First-principles data

## HfTaN2 (space group P-3m1)
AM05 results
volume per atom: 11.2 Å³/atom

## MoP (space group P-6m2), +3% biaxial strain in the (10-10) plane
PET-OMat-S (machine-learned potential) results
volume per atom: 15.1 Å³/atom
expt.: unstrained MoP (P-6m2): volume 14.35 Å³/atom (diffraction)

## ZB GaAs, at 1.5 GPa
PET-OMat-S+D3(BJ) (machine-learned potential) results
volume per atom: 22.5 Å³/atom
expt.: GaAs (F-43m) at ambient pressure: volume 22.59 Å³/atom (diffraction)

## LaNi (space group Cmcm)
DFT-r2SCAN results
volume per atom: 22.7 Å³/atom

## KSnP (space group P63/mmc)
PET-OMAD-S (machine-learned potential) results
volume per atom: 30.5 Å³/atom

## BaAu2 (space group P6/mmm)
PBE+D3 results
volume per atom: 28.3 Å³/atom
expt.: volume 27.44 Å³/atom (diffraction)

## Cs2SiF6 (space group Fm-3m)
DFT-PBE results
volume per atom: 20.3 Å³/atom
expt.: volume 19.52 Å³/atom (diffraction)

## nickeline (NiAs) (space group P63/mmc)
PET-OMAD-S (machine-learned potential) results
volume per atom: 14.0 Å³/atom
expt.: volume 14.07 Å³/atom (diffraction)